{"compound": "post-perovskite SnCaO3(001)", "system": "top layer O, then Sn, from the bulk band edges", "method": "hybrid DFT (HSE06)", "E_vac − E_VBM [eV]": 8.48, "expt.": "SnCaO3 (Pnma): ionisation energy = 8.207 eV (film, 17 nm, in situ UPS)"}
{"compound": "CaFeO3", "space_group": "Pnma", "method": "DFT (r2SCAN)", "shortest Fe–O distance [Å]": 1.90, "shortest Ca–O distance [Å]": 2.35}